Simulation summary

CaHgO2 (P63/mmc, #194); r²SCAN; V/N 17 Å³ per atom
CdZn3SSe3 (P3m1, #156); Stillinger-Weber (force field); V/N 23 Å³ per atom
InGa2P2As (I-4m2, #119), under biaxial strain of +3.6% in the (001) plane; GFN1-xTB (tight binding); V/N 24 Å³ per atom
Ag2TeI4 (I4/m, #87), under biaxial strain of -1.6% in the (100) plane; GFN1-xTB (tight binding); V/N 34 Å³ per atom
SrAg3Si2 (P6/mmm); vdW-DF2; V/N 23 Å³ per atom
Hg2Cd2Se3Te (Pm), +1.5% biaxial strain in the (100) plane; LDA; V/N 30 Å³ per atom
Li2InAlSe2S2 (C2, #5); r²SCAN; V/N 23 Å³ per atom
YHfPdCu (F-43m, #216); MS1; V/N 19 Å³ per atom
YTiSb (P4/nmm, #129); optB88-vdW; V/N 23 Å³ per atom
Ba4S3O (C2/m, #12); r²SCAN; V/N 29 Å³ per atom
B19 MoRh (Pmma, #51); r²SCAN; V/N 14 Å³ per atom
LiSr2AgAs2 (P-6m2, #187); r2SCAN+D4; V/N 24 Å³ per atom
BiTe3 (P4/mmm, #123); PET-MAD-S 1.6 (machine-learned potential); V/N 33 Å³ per atom
GaPSSe3 (P1, #1); HSE; V/N 26 Å³ per atom
MgGeS2 (R-3m, #166); r²SCAN; V/N 19 Å³ per atom
La2Ag2ZnHgGa4 (C222, #21); HSE; V/N 21 Å³ per atom
Sc2InAlN4 (R-3m, #166), under biaxial strain of +1.5% in the (0001) plane; rMS-RPBEl; V/N 11 Å³ per atom
CdZn3S3Te (P3m1), +1.5% uniaxial strain along [1-100]; r²SCAN; V/N 23 Å³ per atom
CsKLi2Te2 (P-3m1, #164); GGA-PBEsol; V/N 32 Å³ per atom
Gd3CuO6 (P-1, #2); SevenNet-l3i5+D3(BJ) (machine-learned potential); V/N 13 Å³ per atom
Be4CdTe5 (I-4m2, #119), uniaxial strain ∥ [001]: -0.8%; HISS; V/N 24 Å³ per atom
AuCuAl2Se4 (I-4, #82); HSE; V/N 23 Å³ per atom
argutite (germania), uniaxial strain ∥ [001]: -0.8%; PBEsol+D3(BJ); V/N 9 Å³ per atom [experiment: unstrained GeO2 (P42/mnm): volume 9.26 Å³/atom (diffraction)]
rock salt scandium monoselenide, under biaxial strain of +0.75% in the (110) plane; SevenNet-l3i5 (machine-learned potential); V/N 21 Å³ per atom [experiment: unstrained ScSe (Fm-3m): volume 20.09 Å³/atom (diffraction)]
BiCuSeO (P4/nmm, #129), external pressure of 3 GPa; GGA-PBEsol; V/N 16 Å³ per atom
NbSnS4 (P2/m, #10); HSE06+D3(BJ); V/N 20 Å³ per atom
Fe5S4 (I4/m, #87); PET-OMat-S (machine-learned potential); V/N 13 Å³ per atom
SnSiO4 (I-4, #82), uniaxial strain ∥ [100]: -2.4%; LDA; V/N 16 Å³ per atom
Ba2BiSbO5 (P21, #4); vdW-DF3-opt1; V/N 18 Å³ per atom
InGa2AlP4 (I-4, #82); GGA-PBEsol; V/N 21 Å³ per atom
CdZn4Se5 (R3m, #160); GGA-PBEsol; V/N 23 Å³ per atom
RuPtO4 (Cmmm, #65), under biaxial strain of +2.4% in the (001) plane; SevenNet-0 (machine-learned potential); V/N 11 Å³ per atom